DFT results

According to PBEsol, Tl2NiSnTe4 (space group I-42m, tetragonal) (remark: doubtful: it relaxed to a cell whose proportions differ from the given one's by over 8%) has an energy of formation of -0.09 eV/atom.
According to MACE-MPA-0 (machine-learned potential), La2IrO5 (space group I4/m, tetragonal) has a lowest optical phonon at the zone centre (negative if imaginary) of 75.94 cm⁻¹.
At the PBEsol level, Y2Hf3ZrRh6 (space group I4mm) shows a volume of 18.0 Å³/atom.
According to PBEsol, Mg2AlVO6 (space group R3, rhombohedral) (remark: without LO-TO splitting) has a top optical phonon of 744 cm-1.
According to mTASK, Cu2CdO4 (space group I41/a, tetragonal) (-1.5% biaxial strain in the (001) plane) has a calculated smallest direct gap of 0.774 eV.
At the PET-OMAD-S (machine-learned potential) level, TaRuGe (space group P-6m2, hexagonal) shows a bulk modulus of 220 GPa.
At the OFR2 level, Cr2Pd3Pt5 (space group Pm, monoclinic) (spins ferromagnetic) shows a density of states within about 0.2 eV of the Fermi level of 1.278 states/eV per atom, a spin polarisation near the Fermi level of 38.93 % and a largest spin moment on one atom of 2.930 μB.
At the rVV10 level, C6N6O3 (space group P21, monoclinic) (at 2 GPa) shows a calculated band gap of 2.43 eV.
According to PET-OMat-S (machine-learned potential), ordered In0.8Ga0.2As (space group I-4, tetragonal) (remark: without LO-TO splitting) has a top optical phonon of 225 cm-1. Experimentally, In0.8Ga0.2As (alloy, F-43m) has a highest zone-centre phonon of 250 cm⁻¹ (far-infrared reflectivity).
According to HSE03, FeCoPd4Ni10 (space group C2/m, monoclinic) (+1% uniaxial strain along [010]) has a calculated band gap of 0.00 eV.
According to BEEF-vdW, NbV2C2 (space group R-3m, rhombohedral) (on the lattice of HfV2C2) has a density of states within about 0.2 eV of the Fermi level of 0.599 states/eV per atom.
According to rev-vdW-DF2, Sn3O4 (space group P21/c, monoclinic) (-1.5% biaxial strain in the (100) plane) has an energy relative to the unstrained cell of 3.855 meV/atom and a mean in-plane stress, positive in tension of -2.248 GPa.
At the r²SCAN level, Sr2CoAl (space group R3m) shows a bulk modulus of 25 GPa.
At the PBEsol level, Cd5ZnS4Te2 (space group P3m1, trigonal) (remark: without LO-TO splitting) shows a top optical phonon of 308 cm-1.
At the HSE06 level, Au8Zn2Cd (space group C2/m, monoclinic) shows a density of states within about 0.4 eV of the Fermi level of 0.224 states/eV per atom.
At the r²SCAN+D3(BJ) level, C22H15I2O6P (space group P1, triclinic) shows an energy of formation of -0.30 eV/atom.
At the r²SCAN level, TiAu4 (space group I4/m, tetragonal) (-2% biaxial strain in the (001) plane) shows a strain normal to the (001) plane of 3.256 %.
At the PBEsol level, UFe3B2 (space group P6/mmm) (+3% biaxial strain in the (0001) plane) shows a density of states within about 0.2 eV of the Fermi level of 0.868 states/eV per atom, an energy relative to the unstrained cell of 29.12 meV/atom and a mean in-plane stress, positive in tension of 14.15 GPa.
According to r²SCAN, CoPdZrSi2 (space group F222) (I-4m2 order) has a volume of 14.5 Å³/atom.
According to GLLB-SC, ScGe3O6H3 (space group R3m) has a calculated band gap of 3.73 eV.
At the PBEsol level, Ba2CeSnO6 (space group Fm-3m, cubic) shows a density of 6.727 g/cm³, a mean distance to the nearest neighbour of 2.270 Å, a lattice constant a of 8.534 Å and a mean distance from the Sn site to its 6 nearest neighbours of 2.065 Å.
At the r²SCAN level, ZnPbO3 (space group R32) shows an energy of formation of -1.19 eV/atom.
At the PBEsol level, SnAl2O4 (space group Cmcm, orthorhombic) shows a calculated smallest direct gap of 1.961 eV.
At the PBEsol level, Li3VO4 (space group I-42m, tetragonal) shows a volume of 10.5 Å³/atom. When Li3VO4 (Pmn21) is measured, the volume is 10.65 Å³/atom (diffraction).